Simulation summary

PBEsol predicts that La₄LuSc₃O₁₂ [P-1] has a calculated Eg^dir of 3.790 eV.
SevenNet-0+D3(BJ) (machine-learned potential) gives ScInGa₂O₆ [R3] (remark: without LO-TO splitting) a top zone-centre optical mode of 639 cm^-1.
PBEsol predicts that Sr₂ZrTiO₆ [Amm2] has an enthalpy of formation of -3.31 eV per atom.
HSE06 predicts that La₃AgSiS₇ [P6₃] (-1.5% strain applied along the [0001] axis) has a calculated Eg of 2.80 eV.
PBE gives Ag₃In₃Sn₂ [Pmm2] an enthalpy of formation of 0.08 eV per atom.
PBE predicts that Sm2V17C3 [R-3m] has a lattice parameter a of 9.054 angstrom and a unit-cell parameter c of 13.40 angstrom.
rev-vdW-DF2 gives AlB₃N₄ [P-6m2] (at 6 GPa) a calculated Eg of 1.75 eV.
PET-MAD-S 1.6 (machine-learned potential) gives BaBeS₄ [P2₁/c] an enthalpy of formation of -0.93 eV per atom.
PBEsol predicts that LaBi₂FeO₆ [R3] has a magnetic moment per atom of 0.50 μ_B/atom.
HSE06@PBE gives Y₃AlN₄ [P-43m] a calculated Eg of 1.78 eV.
LDA gives In₃GaAs₄ [Pmm2] (biaxial ε∥ = +1%, (001) plane) a calculated Eg of 0.00 eV. Measurements on unstrained In0.75Ga0.25As (alloy, F-43m) find a band gap of 0.57 eV (12 K, band-to-band photoluminescence peak).
SevenNet-l3i5+D3(BJ) (machine-learned potential) predicts that Sc₄GaN₅ [R-3m] has a G_Hill of 112.9 GPa, a polycrystalline Young's modulus (Hill) of 286.9 GPa, an elastic constant C11 of 379.8 GPa, an elastic constant C12 of 136.6 GPa, an elastic constant C13 of 109.8 GPa and an elastic constant C33 of 404.1 GPa.
PBE predicts that Fe₂CoNi [Pmmm] has a DOS near EF (about ±0.2 eV) of 1.041 states/eV per atom, an average Fermi velocity of 2.922 10⁵ m/s, a spin polarization ratio near the Fermi energy of -41.63 % and a highest spin moment of any atom of 2.506 μ_B.
HSE06 gives low-temperature chromium triiodide a magnetic moment per atom of 0.75 μ_B/atom. Measurements on it find a saturation moment per atom of 0.775 μB (BiI3 type).
PBEsol predicts that In2GeSiO7 [Cm] (+2% biaxial strain in the (010) plane, other dimensions held) (remark: doubtful) has a mh* (harmonic average over directions) of 1.624 m₀.
PBE predicts that Al₃BN₄ [Cm] has a lattice parameter a of 10.91 angstrom, a b of 3.010 angstrom, a unit-cell parameter c of 5.203 angstrom, a density of 3.242 g/cc, an average nearest-neighbor distance of 1.740 angstrom and a conventional unit cell angle β of 117.6 deg.